DFT results

## body-centered tetragonal tin in I4/mmm, no. 139
PET-OMAD-S (machine-learned potential) results
V/N: 26 Å³ per atom
experiment: volume 29.51 Å³/atom (diffraction)

## WSiGe in Pmmn, 2 + 2 superlattice
SevenNet-0 (machine-learned potential) results
V/N: 15 Å³ per atom

## HfZrTi₂Si₄ in P1̄, no. 2, 2/2 superlattice
DFT-PBEsol results
V/N: 16 Å³ per atom

## Mg₃Sn₃S₄Se₂ in P2/c, no. 13, 2/2 superlattice
MACE-MPA-0 (machine-learned potential) results
V/N: 23 Å³ per atom

## HfScN₂ in P4/mmm, no. 123, 1/1 superlattice
SevenNet-l3i5 (machine-learned potential) results
V/N: 12 Å³ per atom

## Ni2MnFe in P-6m2, 4 + 4 superlattice
DFT-PBEsol results
V/N: 10 Å³ per atom

## PdNiGeSi in Pm
DFT-PBEsol results
V/N: 14 Å³ per atom

## MoWS3Se in P3m1, 1 + 1 superlattice
GFN1-xTB (tight binding) results
V/N: 18 Å³ per atom

## Sn₂S₃Te in C2, no. 5
DFT-PBEsol results
V/N: 30 Å³ per atom

## LiCdB₂ in P3̄m1, no. 164, 2/2 superlattice
DFT-PBEsol results
V/N: 12 Å³ per atom

## wurtzite aluminum nitride
DFT-PBE results
V/N: 11 Å³ per atom
experiment: volume 10.43 Å³/atom (diffraction)

## Pb₂Si₂CGe₃ in Pmm2, no. 25
SCAN results
V/N: 23 Å³ per atom